DFT results

We ran DFT (PBEsol) on ScCuO2 (C2/m) and found that its ε∞ (isotropic average) is 6.067 and its mean long-wavelength refractive index is 2.463.

When La2YAlO6 (R-3) is calculated with DFT (PBE), the ε∞ (isotropic average) is 4.686 and the mean long-wavelength refractive index is 2.165.

We ran DFT (PBEsol) on In2Al3As5 (Imm2) (remark: doubtful) and found that its ε∞ (isotropic average) is 11.55 and its mean long-wavelength refractive index is 3.398.

When GeO2 (I41/amd) is calculated with DFT (PBEsol), the ε∞ (isotropic average) is 4.039, the mean long-wavelength refractive index is 2.010 and the birefringence Δn (ne − no) is 0.013. As measured, GeO2 (P42/mnm) has an electronic permittivity of 4.1 (in the basal plane). As measured, GeO2 (amorphous) has a refractive index of 1.6 (glass). As measured, GeO2 (hexagonal, P3121) has a size of the birefringence of 0.04.

We ran DFT (PBEsol) on Mg6SeS5 (P31m) and found that its ε∞ (isotropic average) is 4.226, its mean long-wavelength refractive index is 2.056 and its birefringence Δn (ne − no) is 0.032.

When Ge2SiN4 (R3m) is calculated with DFT (PBE), the ε∞ (isotropic average) is 6.155 and the mean long-wavelength refractive index is 2.481.

When Cs2PbGeCl6 (Fm-3m) is calculated with DFT (PBEsol) (remark: doubtful), the ε∞ (isotropic average) is 5.018 and the mean long-wavelength refractive index is 2.240.

We ran DFT (PBEsol) on SnSiO4 (C222_1) and found that its ε∞ (isotropic average) is 2.820 and its mean long-wavelength refractive index is 1.679.

We ran DFT (PBEsol) on I-AuBr (I4_1/amd) and found that its ε∞ (isotropic average) is 5.751 and its mean long-wavelength refractive index is 2.398.

We ran DFT (PBE) on SnSi5 (Cm) (remark: doubtful) and found that its ε∞ (isotropic average) is 14.52 and its mean long-wavelength refractive index is 3.811.

When ScInAl2O6 (R3) is calculated with DFT (PBEsol), the ε∞ (isotropic average) is 4.127, the mean long-wavelength refractive index is 2.031 and the birefringence Δn (ne − no) is -0.017.

We ran DFT (PBE) on Cd4P6ICl (C2) and found that its ε∞ (isotropic average) is 9.572 and its mean long-wavelength refractive index is 3.094.

We ran DFT (PBE) on B1 LiCl and found that its ε∞ (isotropic average) is 2.948, its mean long-wavelength refractive index is 1.717 and its birefringence Δn (ne − no) is 0.000. Experiment gives LiCl (Fm-3m) an electronic permittivity of 2.7 (rocksalt, long-wavelength electronic) and a refractive index of 1.662 (at 589.3 nm, immersion method).

When cubic HfO2 (Fm-3m) is calculated with DFT (PBE), the ε∞ (isotropic average) is 5.257, the mean long-wavelength refractive index is 2.293 and the birefringence Δn (ne − no) is 0.000. In experiments on HfO2 (phase not stated), the electronic permittivity is 4 (refractive index squared) and the refractive index is 1.95 (infrared).

We ran DFT (PBEsol) on In2GeSiO7 (Cm) and found that its ε∞ (isotropic average) is 3.689 and its mean long-wavelength refractive index is 1.921.

When Sn2GeSi3N8 (R3m) is calculated with DFT (PBEsol), the ε∞ (isotropic average) is 6.636 and the mean long-wavelength refractive index is 2.576.

We ran DFT (PBE) on InGaAl2O6 (R3) and found that its ε∞ (isotropic average) is 4.021.

We ran DFT (PBE) on RbCdF3 (Pm-3m) and found that its ε∞ (isotropic average) is 2.388, its mean long-wavelength refractive index is 1.545 and its birefringence Δn (ne − no) is 0.000.

We ran DFT (PBE) on YScF6 (Fm-3m) and found that its ε∞ (isotropic average) is 2.081, its mean long-wavelength refractive index is 1.443 and its birefringence Δn (ne − no) is 0.000.

When Sr2ZrTiO6 (I4/m) is calculated with DFT (PBEsol), the ε∞ (isotropic average) is 5.384, the mean long-wavelength refractive index is 2.320 and the birefringence Δn (ne − no) is 0.019.

When Sr2BiNbO6 (I4/m) is calculated with DFT (PBEsol), the ε∞ (isotropic average) is 5.931, the mean long-wavelength refractive index is 2.435 and the birefringence Δn (ne − no) is -0.026.

We ran DFT (PBEsol) on CuAgI2 (P-4m2) (remark: doubtful) and found that its ε∞ (isotropic average) is 6.235 and its mean long-wavelength refractive index is 2.497.

We ran DFT (PBEsol) on scheelite-type RbTcO4 and found that its ε∞ (isotropic average) is 2.744, its mean long-wavelength refractive index is 1.657 and its birefringence Δn (ne − no) is 0.028.

We ran DFT (PBE) on YLuV2O8 (I-4) and found that its ε∞ (isotropic average) is 5.062, its mean long-wavelength refractive index is 2.250 and its birefringence Δn (ne − no) is -0.116.

When Li2AgNbS4 (P-42m) is calculated with DFT (PBE), the ε∞ (isotropic average) is 3.702, the mean long-wavelength refractive index is 1.924 and the birefringence Δn (ne − no) is 0.299.

When frankdicksonite (BaF2) is calculated with DFT (PBEsol), the ε∞ (isotropic average) is 2.416, the mean long-wavelength refractive index is 1.554 and the birefringence Δn (ne − no) is 0.000. In the lab, BaF2 (Fm-3m) shows an electronic permittivity of 2.12 (295 K, infrared reflectivity) and a refractive index of 1.4 (approximate).

When CaCdF4 (P4/mmm) is calculated with DFT (PBE), the ε∞ (isotropic average) is 2.532, the mean long-wavelength refractive index is 1.591 and the birefringence Δn (ne − no) is -0.006.

We ran DFT (PBEsol) on BaSrZrTiO6 (I-4) and found that its ε∞ (isotropic average) is 5.536, its mean long-wavelength refractive index is 2.353 and its birefringence Δn (ne − no) is 0.009.

We ran DFT (PBEsol) on SnGeSiN4 (Cc) and found that its ε∞ (isotropic average) is 5.893 and its mean long-wavelength refractive index is 2.428.

When Cs2CaHgF6 (Fm-3m) is calculated with DFT (PBE), the ε∞ (isotropic average) is 2.545.

When ScAlIn2O6 (R3) is calculated with DFT (PBEsol), the ε∞ (isotropic average) is 4.494, the mean long-wavelength refractive index is 2.120 and the birefringence Δn (ne − no) is -0.081.

We ran DFT (PBEsol) on MgTiO3 (R32) and found that its ε∞ (isotropic average) is 5.322.